DFT results

PtNi [R-3m], spins alternating (11-20) planes
functional: r2SCAN meta-GGA
density of states within about 0.4 eV of the Fermi level: 1.131 states/eV per atom
largest spin moment on one atom: 0.771 μB
experimental value: Ni0.5Pt0.5 (alloy, Fm-3m): ordered moment 0.28 μB (for Ni, magnetic diffuse neutron scattering)

Ga2AlN2P [P63mc]
functional: DFT-LDA
density of states within about 0.4 eV of the Fermi level: 0.066 states/eV per atom

Co₂Au₅Si (cobalt gold silicide) [Pbam]
functional: r2SCAN meta-GGA
density of states within about 0.4 eV of the Fermi level: 0.484 states/eV per atom
spin polarisation near the Fermi level: -40.49 %
largest spin moment on one atom: 1.554 μB

Sr2Ni2SnSi3 [Cm], -0.75% uniaxial strain along [100]
functional: HSE06 hybrid DFT
density of states within about 0.4 eV of the Fermi level: 0.317 states/eV per atom
energy relative to the unstrained cell: 0.384 meV/atom
uniaxial stress, positive in tension: -0.831 GPa

Sn6Pb5Si5 [P3m1], on the lattice of Sn6Ge5Si5
functional: HSE06 hybrid DFT
density of states within about 0.4 eV of the Fermi level: 0.147 states/eV per atom

Ta-Ru-Cu compound Ta₈Ru₃Cu [P4/mmm]
functional: r2SCAN meta-GGA
density of states within about 0.4 eV of the Fermi level: 0.721 states/eV per atom
shear modulus (Hill average): 67.77 GPa
Young's modulus (Hill average): 185.7 GPa
elastic constant C11: 301.0 GPa
elastic constant C12: 257.4 GPa
elastic constant C13: 177.2 GPa

U-Os-Ga compound UOsGa₅ [P4/mmm], (100) biaxial strain, ε = +3%
functional: DFT-LDA
density of states within about 0.4 eV of the Fermi level: 0.874 states/eV per atom
largest spin moment on one atom: 1.483 μB
energy relative to the unstrained cell: 24.58 meV/atom
mean in-plane stress, positive in tension: 7.088 GPa

HfTiRh6In4 [Amm2], +2% biaxial strain in the (001) plane
functional: vdW-DF-C09
density of states within about 0.4 eV of the Fermi level: 0.472 states/eV per atom

Ti₄Se₆TeS [P1], with the lattice vectors of Mo₄Se₆TeS
functional: r²SCAN+D3(BJ)
density of states within about 0.4 eV of the Fermi level: 0.304 states/eV per atom

Ti₂Ta₂Se₇Te [Pm], -3% biaxial (001) strain at constant perpendicular cell length
functional: rev-vdW-DF2
density of states within about 0.4 eV of the Fermi level: 0.472 states/eV per atom
energy relative to the unstrained cell: 19.66 meV/atom
mean in-plane stress, positive in tension: -4.668 GPa

Cr3Ir13 [Amm2]
functional: r2SCAN meta-GGA
density of states within about 0.4 eV of the Fermi level: 0.850 states/eV per atom
spin polarisation near the Fermi level: 12.71 %
shear modulus (Hill average): 211.3 GPa
Young's modulus (Hill average): 518.3 GPa
Poisson's ratio (Hill average): 0.226
longitudinal speed of sound in a polycrystal: 5.501 km/s

Ru-Fe-Al compound Ru₄FeAl₃ [P4/mmm], -2.25% axial strain along [001] at fixed cross-section
functional: MS-PBEl
density of states within about 0.4 eV of the Fermi level: 0.555 states/eV per atom
largest spin moment on one atom: 2.292 μB